Calculated properties

PET-MAD-S 1.6+D3(BJ) (machine-learned potential) predicts that trigonal Cd3SSeTe (space group P3m1) has a volume of 29.1 Å³/atom.
DFT-r2SCAN gives fcc Ti a volume of 17.4 Å³/atom. As measured, Ti (P63/mmc) has a volume of 17.66 Å³/atom (diffraction).
PET-MAD-S 1.6 (machine-learned potential) predicts that TaWMo (space group Fmm2) has a volume of 16.5 Å³/atom.
rev-vdW-DF2 predicts that orthorhombic PdS2 has a volume of 19.1 Å³/atom. Experimentally, it has a volume of 18.99 Å³/atom (diffraction).
DFT-PBEsol gives orthorhombic ordered Rb1.5K0.5HgO2 (space group Amm2) a volume of 23.4 Å³/atom.
PET-OMAD-S+D3(BJ) (machine-learned potential) predicts that tetragonal SrTiO3 (space group I4/mcm) has a volume of 11.5 Å³/atom. In the lab, it shows a volume of 11.84 Å³/atom (diffraction).
DFT (LDA) predicts that cubic Li6VBr8 (space group Fm-3m) has a volume of 19.8 Å³/atom.
MACE-MPA-0 (machine-learned potential) predicts that beta-quartz GeO2 has a volume of 16.8 Å³/atom. In experiments on GeO2 (P42/mnm), the volume is 9.21 Å³/atom (diffraction).
DFT-r2SCAN gives hexagonal LiMgCo12P8 (space group P-6m2) a volume of 11.0 Å³/atom.
PET-OMat-S (machine-learned potential) predicts that NbWMoC3 (space group Amm2) has a volume of 10.9 Å³/atom.
PET-MAD-S 1.6 (machine-learned potential) predicts that orthorhombic Ga3AsBi2 (space group Imm2) has a volume of 28.7 Å³/atom.
DFT-PBEsol gives monoclinic ordered AlP0.25As0.5Sb0.25 (space group Cm) a volume of 23.7 Å³/atom.
DFT-PBEsol gives monoclinic ordered Hf0.5Zr0.5SSe (space group C2) a volume of 30.0 Å³/atom.
DFT-PBEsol gives HfPdNi2Ge2 (space group P4mm) a volume of 14.4 Å³/atom.
DFT (LDA) gives tetragonal Ba2CaPbO (space group P4/mmm) a volume of 28.0 Å³/atom.
DFT-PBE gives Ge (space group P43212) a volume of 21.6 Å³/atom. When it is measured, the volume is 20.45 Å³/atom (diffraction).